Computed values

compound & space group & theory & result & measured \\
\hline
ilmenite sodium metabismuthate & R$\bar{3}$ & r2SCAN+rVV10 & net magnetization 0.00 μB/atom & - \\
Ba2NH & R-3m & HSE06 & calculated smallest direct gap 2.24 eV & - \\
Th2ReOs3 & #166 & r²SCAN & bulk modulus 213 GPa & - \\
Rh$_{7}$Th$_{4}$Ge$_{6}$ & Im$\bar{3}$m & r²SCAN & theoretical density 10.95 g/cm3; energy relative to the most stable decomposition products 24 meV/atom; energy of cohesion 5.95 eV per atom; N(E$_{F}$) 0.36 per eV per atom & - \\
strontium digallide & P6/mmm & r²SCAN & theoretical density 4.89 g/cm3; energy relative to the most stable decomposition products -54 meV/atom; energy of cohesion 3.09 eV per atom; N(E$_{F}$) 0.38 per eV per atom & - \\
EuGa2 & Immm & r²SCAN & bulk modulus 48 GPa & - \\
rubidium tetrachloroferrate(III) & I$\bar{4}$2m & r2SCAN+rVV10 & theoretical density 2.45 g/cm3; energy relative to the most stable decomposition products 13 meV/atom; energy of cohesion 3.43 eV per atom & - \\
sodium manganese(III) oxide & Pnnm & r2SCAN+U+rVV10 & largest atom-resolved magnetic moment 3.28 μB; μ$_{0M}$ 0.00 T; energy gain of the FM state over the most stable alternative spin configuration -41 meV per magnetic atom & NaMnO2 (C2/m): ordered moment = 2.92 μB (for Mn) \\
Mn$_{2}$CuLi$_{3}$S$_{4}$ & I$\bar{4}$2m & GGA-PBE & volume 18.2 Å3/atom & - \\
SiO2 & P-421m & r²SCAN & formation energy -2.99 eV per atom & SiO2 (alpha quartz, P3121): formation enthalpy = -910.7 kJ/mol (single crystal, 298.15 K) \\
Sn$_{6}$Mn$_{6}$Li & P6/mmm & r²SCAN & largest atom-resolved magnetic moment 3.75 μB; μ$_{0M}$ 0.00 T; Fermi-level spin polarization magnitude 0.0 %; energy gain of the FM state over the most stable alternative spin configuration -9 meV per magnetic atom & - \\
SnY & Pnma & r²SCAN & theoretical density 6.26 g/cm3; energy relative to the most stable decomposition products 13 meV/atom; energy of cohesion 4.53 eV per atom; N(E$_{F}$) 0.44 per eV per atom & - \\
PtYGe & Pnma & GGA-PBE & volume 19.7 Å3/atom & - \\
CsAlF4 & P4/mmm & HSE06 & calculated band-gap energy 9.48 eV & - \\
Na$_{6}$O$_{5}$ & R3m & r²SCAN & calculated band-gap energy 1.86 eV & - \\
SnAc$_{3}$Se$_{3}$ & C2 & r2SCAN+rVV10 & net magnetization 0.00 μB/atom & - \\
CuAgK$_{2}$F$_{6}$ & P4/mbm & r²SCAN & volume 14.9 Å3/atom & - \\
ThIrGe2Si & Imm2 & r²SCAN & theoretical density 10.46 g/cm3; energy relative to the most stable decomposition products 70 meV/atom; energy of cohesion 5.81 eV per atom; N(E$_{F}$) 0.31 per eV per atom & - \\
Cr2N & P-31m & r²SCAN & volume 10.4 Å3/atom & volume = 9.97 Å³/atom (diffraction) \\
ZrSn(BO3)2 & R-3 & derived from the RPA on the volume (on PBEsol's orbitals) & theoretical density from the RPA equilibrium volume 4.49 g/cm3 & - \\
CoLi$_{3}$O$_{3}$ & P1 & r²SCAN & theoretical density 3.84 g/cm3; energy relative to the most stable decomposition products 92 meV/atom; energy of cohesion 4.33 eV per atom & - \\
CaRb$_{2}$O$_{2}$ & Ibam & r2SCAN+rVV10 & volume 21.7 Å3/atom & - \\
TiMnLiO$_{4}$ & Imma & r²SCAN & volume 10.5 Å3/atom & - \\
LiPN$_{2}$ & I$\bar{4}$2d & r²SCAN & theoretical density 2.95 g/cm3; energy of cohesion 4.60 eV per atom & - \\